With r2SCAN, we obtain for Ta₃Ge₂Si₄ [#42] a density of 9.816 g/cm³, a mean distance to the nearest neighbour of 2.691 Å, a lattice constant a of 4.679 Å, a lattice constant b of 14.02 Å, a lattice constant c of 8.259 Å and a mean distance from the Ta site to its 10 nearest neighbours of 2.721 Å.
Calculations on Ti₂SiGe [#11] ((001) in-plane biaxial strain of +1%, no out-of-plane cell relaxation) with PBEsol yield a mean distance to the nearest neighbour of 2.521 Å, a shortest distance from Si to its first shell of neighbours of 2.411 Å and a longest distance from Si to its first shell of neighbours of 2.846 Å.
With PET-OMat-S (machine-learned potential), we obtain for HfTi₂NiSi₄ [#6] (remark: without LO-TO splitting) a top optical phonon of 420 cm-1.
With HSE06+D3(BJ), we obtain for MgSnO₂ [#99] a calculated smallest direct gap of 2.808 eV.
With PBE, we obtain for FeCo₂Pd [#99] (+1.2% (110) biaxial strain) a strain normal to the (110) plane of -1.516 %.
Calculations on gamma-Nb4N3 [I4/mmm] (+2.4% shear strain between [110] and [001]) with PBE yield a mean distance to the nearest neighbour of 2.178 Å, a shortest distance from Nb to its first shell of neighbours of 2.163 Å and a longest distance from Nb to its first shell of neighbours of 2.201 Å.
When AlN (P63mc) is measured, the volume is 10.43 Å³/atom (diffraction). Calculations on w-AlN with PBE yield a volume of 10.6 Å³/atom.
With GFN1-xTB (tight binding), we obtain for SiGe [P63/mmc] a density of states within about 0.2 eV of the Fermi level of 0.463 states/eV per atom, a mean Fermi velocity of 6.431 10⁵ m/s, a shear modulus (Hill average) of 33.80 GPa, a Young's modulus (Hill average) of 91.53 GPa and an energy relative to the Pmna structure of 386.2 meV/atom.
Calculations on NbMo [Cmm2] (-0.5% biaxial strain in the (001) plane) with r2SCAN yield a density of states within about 0.2 eV of the Fermi level of 0.645 states/eV per atom, an energy relative to the unstrained cell of 0.958 meV/atom and a mean in-plane stress, positive in tension of -1.560 GPa.
Calculations on K₃S₂O [#143] (+1.6% (0001) biaxial strain) with PBE yield a strain normal to the (0001) plane of -1.123 %.
When BN (cubic, F-43m) is measured, the shear modulus is 405 GPa (polycrystal, 298 K, binderless sintered, grain size 2-12 um) and the Poisson's ratio is 0.12. When BN (α, P63/mmc) is measured, the Young's modulus is 84.83 GPa (ceramic, 298 K, hot-pressed, parallel to pressing direction). With GFN1-xTB (tight binding), we obtain for BN [Fm-3m] a shear modulus (Hill average) of 288.5 GPa, a Young's modulus (Hill average) of 689.2 GPa, an energy relative to the P-6m2 structure of 1696 meV/atom and a Poisson's ratio (Hill average) of 0.195.
With HSE06, we obtain for ZrHfSe₄ [#115] (under 0.5 GPa pressure) a calculated band gap of 0.92 eV.
Calculations on Ru4Pt [I4/mmm] with WC yield a density of states within about 0.2 eV of the Fermi level of 0.952 states/eV per atom.
Calculations on YPdSn [F-43m] with r2SCAN yield a volume of 24.1 Å³/atom.
With CHGNet 0.3.0 (machine-learned potential), we obtain for Fe3TeO6 [R-3] (remark: not the ground state; doubtful: it relaxed to a cell whose proportions differ from the given one's by over 8%) a volume of 12.1 Å³/atom.
Calculations on Mn₂ZnS₃ [#71] with PBEsol (remark: not the ground state) yield a density of states within about 0.2 eV of the Fermi level of 0.531 states/eV per atom, a spin polarisation near the Fermi level of -18.33 % and a largest spin moment on one atom of 3.762 μB.
With SCAN, we obtain for InAl₃AsSb₃ [#8] a calculated band gap of 0.56 eV.
Calculations on MgCdZnO₃ [#4] with MACE-MPA-0+D3(BJ) (machine-learned potential) yield a shear modulus (Hill average) of 28.96 GPa, a Young's modulus (Hill average) of 79.98 GPa, a Poisson's ratio (Hill average) of 0.381, a longitudinal speed of sound in a polycrystal of 5.370 km/s, a transverse speed of sound in a polycrystal of 2.355 km/s and an elastic Debye temperature of 334.5 K.
With LDA, we obtain for a free-standing 2D crystal of TiSnTaTe₆ (remark: doubtful) a work function of 4.98 eV.
With revPBE, we obtain for a free-standing 2D crystal of InGaSSe a mean in-plane Young's modulus of the sheet of 55.63 N/m.
In the lab, unstrained CdCr2S4 (cubic spinel, Fd-3m) shows a highest zone-centre phonon of 396 cm⁻¹ (single crystal, Raman scattering). With PET-OMat-S (machine-learned potential), we obtain for spinel CdCr₂S₄ (+2.25% (001) biaxial strain) (remark: without LO-TO splitting) a top optical phonon of 360 cm-1.
Calculations on Pd₂Ir₂GeSi [#187] with PBEsol yield a volume of 14.0 Å³/atom.
Calculations on ZrO2 [P42/nmc] with mBJ yield a mean electron mass of 1.01 m_e.
With SevenNet-0 (machine-learned potential), we obtain for Cu₂InAlO₄ [#164] a bulk modulus of 139 GPa.